| Compound | Space group | System | Theory | Calculated bandgap [eV] | experimental value |
|---|---|---|---|---|---|
| Ti2SO | No. 44 | - | AM05 | 0.00 | - |
| HfVSiGe | No. 25 | +3.6% biaxial strain in the (001) plane, other dimensions held | PBE | 0.00 | - |
| titanium oxyfluoride | No. 123 | at 6 GPa | PBE | 2.24 | TiOF2 (cubic, Pm-3m) at ambient pressure: band gap 2.97 eV (powder, UV-Vis diffuse reflectance) |
| Al3B5N6P2 | P3m1 | - | HSE06 | 0.55 | - |
| ordered HfS0.5Se1.5 | No. 156 | -1% biaxial strain in the (0001) plane | HSE06 | 0.79 | unstrained HfS0.5Se1.5 (alloy, P-3m1): band gap 1.35 eV (300 K, optical absorption edge) |
| GaY3N4 | P-43m | - | r2SCAN | 0.77 | - |
| YGaAlN3 | No. 38 | on the lattice of YScAlN3 | PBE | 0.00 | - |
| zinc blende Si0.5Ge0.5 | - | - | HSE06 | 1.11 | Si0.5Ge0.5 (alloy, amorphous): optical gap 1.43 eV (film, hydrogenated a-Si,Ge:H, about 50 at.% Ge, magnetron sputtered, Tauc plot) |
| BaSnP2O8 | C2/m | -4.5% uniaxial strain along [010] | PBE+D3 | 3.82 | unstrained BaSnP2O8 (C2/m): optical gap 3.65 eV (UV absorption edge, UV-Vis absorption) |
| gallium selenide | No. 194 | +2% biaxial strain in the (11-20) plane | MS2 | 0.00 | unstrained GaSe (P-6m2): band gap 1.98 eV (modulated reflectance at room temperature) |
| ZrSi5N8 | No. 82 | +0.8% uniaxial strain along [100] | HSE06@PBE | 4.45 | - |
| ordered Ge0.5Si2.5N4 | No. 6 | -2% biaxial strain in the (001) plane | HSE06@PBE | 5.71 | - |
| CaCdAsI | No. 25 | at 1 GPa | LDA | 1.04 | - |
| TiRu3O8 | P2/m | -3% biaxial strain in the (001) plane, other dimensions held | r²SCAN+D3(BJ) | 0.00 | - |
| CdSnO2 | P4/nmm | - | r²SCAN+rVV10 | 1.01 | - |
| Hg3STe2 | No. 156 | - | r2SCAN | 0.00 | - |
| SnSi2O6 | No. 5 | -0.75% biaxial strain in the (001) plane | HSE06@PBE | 5.24 | - |
| lutetium monosulfide | No. 216 | - | r2SCAN | 0.00 | - |
| Ba4ZrSnO8 | No. 12 | - | HSE06@PBE | 5.08 | - |
| OsSb2 | Pnnm | +1% uniaxial strain along [100] | HSE06@PBE | 0.67 | unstrained OsSb2 (Pnnm): optical gap 0.21 eV (at 298 K, by diffuse reflectance) |
| LiAsSe2 | Cc | - | PBEsol | 0.47 | band gap 1.11 eV (powder) |
| ZrSiC2 | No. 156 | P3m1 order with 38% unlike pairs | PBEsol | 0.41 | - |
| bismuth triiodide | No. 147 | +1.2% biaxial strain in the (0001) plane | HSE06@PBE | 3.05 | unstrained BiI3 (R-3): band gap 1.7 eV (direct) |
| C14 HfFe2 | - | at 15 GPa | LDA (VWN) | 0.00 | - |
| ordered Hf0.4Zr0.6O2 | No. 139 | +2.4% biaxial strain in the (001) plane | PW91 | 2.97 | - |
| ordered Rb0.5Li0.5BaCl3 | No. 123 | at 3 GPa | r2SCAN | 4.50 | - |
| SrAg2 | Imma | +1% biaxial strain in the (001) plane | PBE | 0.00 | - |
| YLuAl2O6 | P-3m1 | -2% biaxial strain in the (10-10) plane | PBEsol | 3.54 | - |
| 2H-aluminum nitride | - | - | GW (G₀W₀@PBE) | 5.50 | band gap 6.02 eV (298 K, direct) |
| CuAlTe2 | I-42d | +1.2% uniaxial strain along [110] | PBEsol | 1.22 | unstrained CuAlTe2 (I-42d): band gap 2.06 eV (approximate) |
| ordered Mg0.5Zn0.5S0.75Se0.25 | No. 156 | on the lattice of Cd2Zn2S3Se | PBEsol | 1.58 | - |
| SrVBi2 | No. 139 | - | revPBE | 0.00 | - |